DFT results

theta-aluminum oxide; SevenNet-l3i5 (machine-learned potential); energy of formation: -3.01 eV/atom; vs lab value: Al2O3 (α, R-3c): formation enthalpy -1675.7 kJ/mol
tetragonal NiSe (nickel selenide) (P4/nmm); PBE+D3(BJ); energy of formation: -0.22 eV/atom; vs lab value: NiSe (phase not stated): formation enthalpy -14.1 kcal/mol (298 K)
cubic SnAu2La (Fm-3m); DFT-PBE; energy of formation: -0.73 eV/atom
rhombohedral ordered In0.5Al0.5P0.5Sb0.375As0.125 (R3m); DFT-PBE; energy of formation: -0.26 eV/atom
tetragonal ordered Si1.5Ge0.5C (I-4m2); PBEsol+D3(BJ) (remark: doubtful: it includes the strain energy of another functional's geometry); energy of formation: 0.13 eV/atom
tetragonal ordered W0.5Mo0.5Si2 (I41/amd); DFT-PBEsol; energy of formation: -0.52 eV/atom
InGaSb2 (Cm); DFT-PBE; energy of formation: 0.01 eV/atom
monoclinic ordered FeTe1.5Se0.5 (Pm); rSCAN (remark: doubtful: it includes the strain energy of another functional's geometry); energy of formation: -0.11 eV/atom
cubic ordered HgTe0.25S0.75 (P-43m); DFT-r2SCAN; energy of formation: -0.20 eV/atom
trigonal AlGa3N3P (P3m1); DFT-r2SCAN (remark: doubtful: it includes the strain energy of another functional's geometry); energy of formation: -0.49 eV/atom
NaCuZn2H6 (Fm-3m); SCAN; energy of formation: 0.29 eV/atom
orthorhombic TiHfN (Cmmm); DFT-PBEsol; energy of formation: -1.40 eV/atom
NbMoCo4 (F-43m); DFT-r2SCAN; energy of formation: 0.13 eV/atom
rhombohedral ordered PbSn0.5Si0.5O3 (R-3); MS2 (remark: doubtful: it includes the strain energy of another functional's geometry); energy of formation: -1.81 eV/atom
beta′-molybdenum(VI) oxide; DFT (LDA) (remark: doubtful: it includes the strain energy of another functional's geometry); energy of formation: -2.10 eV/atom; vs lab value: MoO3 (Pnma): formation enthalpy -1.931 eV/atom (298 K, Kubaschewski thermochemical tables)
rhombohedral ordered Sn0.0625Ge0.0625Si0.875 (R3); WC (remark: doubtful: it includes the strain energy of another functional's geometry); energy of formation: 0.15 eV/atom
monoclinic SnZrTe4 (C2/m); DFT (LDA) (remark: doubtful: it includes the strain energy of another functional's geometry); energy of formation: -0.43 eV/atom
K2Ba3Ca3 (R3m); DFT (LDA) (remark: doubtful: it includes the strain energy of another functional's geometry); energy of formation: 0.17 eV/atom
IrGa3 (P42/mnm); DFT (LDA) (remark: doubtful: it includes the strain energy of another functional's geometry); energy of formation: -0.34 eV/atom; vs lab value: formation enthalpy -165 kJ/mol (298 K, direct synthesis calorimetry)
rhombohedral GeGa2Te4 (R3m), two-dimensional crystal, thickness 1 layer; DFT (LDA) (remark: doubtful: it includes the strain energy of another functional's geometry); energy of formation: -0.13 eV/atom
cubic Cd3Li (Pm-3m); MACE-MPA-0 (machine-learned potential); energy of formation: -0.17 eV/atom
tetragonal Ni2Fe (I4/mmm); MACE-MPA-0 (machine-learned potential); energy of formation: -0.05 eV/atom
Mg12CdAgIn2 (I4/mmm); MACE-MPA-0 (machine-learned potential); energy of formation: -0.08 eV/atom
trigonal InCsI2 (P-3m1); DFT-r2SCAN (remark: doubtful: it includes the strain energy of another functional's geometry); energy of formation: -1.23 eV/atom
orthorhombic ordered Si2.5Ge1.5C (Imm2); DFT (LDA) (remark: doubtful: it includes the strain energy of another functional's geometry); energy of formation: 0.22 eV/atom
1T-hafnium disulfide (P-3m1), two-dimensional crystal, thickness 1 layer; PET-OMat-S (machine-learned potential) (remark: doubtful: it includes the strain energy of another functional's geometry); energy of formation: -1.59 eV/atom
monoclinic YKC4 (C2/m); DFT (LDA) (remark: doubtful: it includes the strain energy of another functional's geometry); energy of formation: 0.31 eV/atom
delta-Al3Ni2; DFT-PBE; energy of formation: -0.62 eV/atom; vs lab value: formation enthalpy -67.5 kcal/mol (298 K)
orthorhombic PtNi4La (Cmmm); SevenNet-l3i5 (machine-learned potential); energy of formation: -0.46 eV/atom
wurtzite mercury sulfide; PET-MAD-S 1.6 (machine-learned potential); energy of formation: -0.23 eV/atom; vs lab value: HgS (P3121): formation enthalpy -58.2 kJ/mol (298 K, red form)
trigonal Cs2HfF6 (cesium hexafluorohafnate) (P-3m1); DFT-PBEsol (remark: doubtful: it includes the strain energy of another functional's geometry); energy of formation: -3.43 eV/atom
monoclinic Zn3Cd3Se3Te2S (Cm); PET-OMat-S (machine-learned potential); energy of formation: -0.59 eV/atom